Computed values

Experiment gives BaCuSeF (P4/nmm) a = 4.239, c = 9.122 Å.
Task: estimate the HSE06 result for BaCuSeF [P4/nmm] (remark: doubtful: two programs disagree under PBEsol).
Answer: density ρ 6.085 g/cm^3 and unit-cell parameter c 9.139 angstrom